Computed values

We ran MACE-MPA-0 (machine-learned potential) on TiRuO4 (P-421m, No. 113) (ε_biax = -0.5% in the (100) plane) and found that its V/N is 10.8 Å³ per atom. When CsCl-type CsBr (Pm-3m, No. 221) is calculated with DFT (LDA), the V/N is 35.7 Å³ per atom. When ErMo2Fe10 (Immm, No. 71) is calculated with DFT-PBE, the V/N is 13.2 Å³ per atom. When Al4PAs3 (P-43m) is calculated with DFT-r2SCAN, the V/N is 22.3 Å³ per atom. When ordered In0.5Ga0.5N (P-6m2, No. 187) is calculated with DFT-PBEsol, the V/N is 13.1 Å³ per atom. When LaLi (Pm-3m, No. 221) is calculated with DFT (LDA), the V/N is 26.2 Å³ per atom. When Fe3Co10Pt (P3m1) (-2% biaxial strain in the (0001) plane) is calculated with PET-OMat-S (machine-learned potential), the V/N is 10.9 Å³ per atom. When face-centered cubic Mo is calculated with PET-OMat-S (machine-learned potential), the V/N is 16.0 Å³ per atom. In the lab, Mo (Im-3m) shows a volume of 15.59 Å³/atom (diffraction). When ordered Ti0.5Hf0.5N (P-6m2, No. 187) is calculated with PET-OMat-S (machine-learned potential), the V/N is 12.6 Å³ per atom. We ran DFT-PBE on B2 TaRu (Pm-3m) and found that its V/N is 16.0 Å³ per atom. As measured, it has a volume of 16.19 Å³/atom (diffraction). We ran PET-OMat-S (machine-learned potential) on K6ZnTe4 (P63mc, No. 186) and found that its V/N is 40.3 Å³ per atom. We ran MACE-MPA-0 (machine-learned potential) on Mg3Zn5O8 (P3m1) (P3m1 order with 12% unlike pairs) and found that its V/N is 12.3 Å³ per atom.